DFT results

Formula  Symmetry  Method  Result  lab value
WI2Cl2  Cmmm  r2SCAN+U+rVV10  volume 31 Å³ per atom  -
Fe6ZnGe6  P6/mmm  DFT-r2SCAN  mean Bader charge (Fe) 0.20 e; mean Bader charge (Zn) 0.46 e; mean Bader charge (Ge) -0.28 e  -
Tb5Ge3C  P63/mcm  DFT-r2SCAN  plasma frequency 1.85 eV; rms Fermi velocity 1.98 ×10⁵ m/s; resistivity times mean free path 32.3 ×10⁻¹⁶ Ω m²; lowest plasma frequency 1.06 eV; highest plasma frequency 2.84 eV; resistivity times mean free path along best axis 15.2 ×10⁻¹⁶ Ω m²  -
FeV6Sb3O24  R3  r2SCAN+U  sizes of spin moments (with spin-orbit coupling, Fe) 4.01 μB; net spin moment (with spin-orbit coupling) 5.00 μB per formula unit  -
Ti2NbRh2Al5  P4/mbm  DFT-r2SCAN  colour CIELAB (L*) 79; colour CIELAB (a*) 1; colour CIELAB (b*) 6; colour CIELAB (C*) 6  -
Sn2SbAs  R3m  r2SCAN+rVV10  plasma frequency 5.92 eV; rms Fermi velocity 9.28 ×10⁵ m/s; resistivity times mean free path 14.2 ×10⁻¹⁶ Ω m²; lowest plasma frequency 5.30 eV; highest plasma frequency 7.00 eV; resistivity times mean free path along best axis 11.3 ×10⁻¹⁶ Ω m²  -
HfNiP  Pnma  DFT-r2SCAN  colour CIELAB (L*) 75; colour CIELAB (a*) 2; colour CIELAB (b*) 5; colour CIELAB (C*) 5  -
Y3InTe2  Immm  r2SCAN+rVV10  volume 29 Å³ per atom  -
NiAgAl2  P4/mmm  DFT-r2SCAN  field gradient Vzz (Ni) 1.24 ×10²¹ V/m²; field gradient's asymmetry (Ni) 0.00; quadrupole coupling size (Ni) 4.87 MHz; highest NQR line (Ni) 2.44 MHz; field gradient Vzz (Ag) 2.11 ×10²¹ V/m²; field gradient's asymmetry (Ag) 0.00  -
Rb2PdBr3Cl  Amm2  r2SCAN+rVV10  electrons per atom (filled shells, Cl 3p) 5.6; band centre from the valence band top (filled shells, Cl 3p) -2.38 eV  -
ScPt5Al2  I4/mmm  DFT-r2SCAN  interband ε2 (0.5 eV) 21; interband ε2 (0.75 eV) 19; interband ε2 (1 eV) 27; interband ε2 (1.25 eV) 28; interband ε2 (1.5 eV) 29; interband ε2 (2 eV) 21  -
perovskite CaFeO3  Pnma  r2SCAN+U  interband ε2 (0.5 eV) 4.0; interband ε2 (0.75 eV) 4.5; interband ε2 (1 eV) 6.7; interband ε2 (1.25 eV) 8.9; interband ε2 (1.5 eV) 6.8; interband ε2 (2 eV) 4.6  -
Ca6N3H2I  P-3m1  DFT-r2SCAN  electron effective mass 1.10 electron masses  -
ZrNi2Zn  Fm-3m  DFT-r2SCAN  reflectance (450 nm) 43 %; reflectance (550 nm) 53 %; reflectance (633 nm) 47 %; reflectance (650 nm) 45 %  -
CoAl5  I4/mcm  DFT-r2SCAN  formation energy -0.2 eV per atom  -
BaCuCrS3  P2_1/m  DFT-r2SCAN  largest spin moment within a sphere 2.79 μB  -
Zr2AlSi  P21/m  DFT-r2SCAN  elastic constant (C46) 27.5 GPa  -
Zr3PdPt2ZnGa2  Amm2  DFT-r2SCAN  absorption of a small sphere in water (400 to 700 nm) 12 μm²/μm³; absorption of a small sphere in water (700 to 1350 nm) 4.2 μm²/μm³  -
C6H9N5Pd  P-1  r2SCAN+rVV10  volume 10 Å³ per atom  volume 10.02 Å³/atom (150 K, diffraction)
Rb2HfAs2S6  P-3  r2SCAN+rVV10  electron density of states mass 5.0 m_e; effective density of conduction states at 300 K 2.8e+20 per cm³; distance to the next conduction band 0.75 eV; hole mass 1.7 m_e; hole density of states mass 7.8 m_e; effective density of valence states at 300 K 5.4e+20 per cm³  -
Sc3P2Te  P-3m1  DFT-r2SCAN  interband ε2 (0.5 eV) 0.55; interband ε2 (0.75 eV) 1.9; interband ε2 (1 eV) 13; interband ε2 (1.25 eV) 17; interband ε2 (1.5 eV) 9.7; interband ε2 (2 eV) 7.1  -
BaTi3Bi4  Fmmm  r2SCAN+rVV10  wavelength (dip in reflectance) 440 nm; reflectance (dip in reflectance) 41 %  -
Ga5Ge  Cmmm  DFT-r2SCAN  nearest neighbours (Ga–Ga) 2.78 Å; nearest neighbours (Ga–Ge) 2.80 Å  -
YPd4In2Ga  R-3m  DFT-r2SCAN  width of hyperbolic range 0.00 eV; mean interband ε2 from 800 to 2500 nm 34  -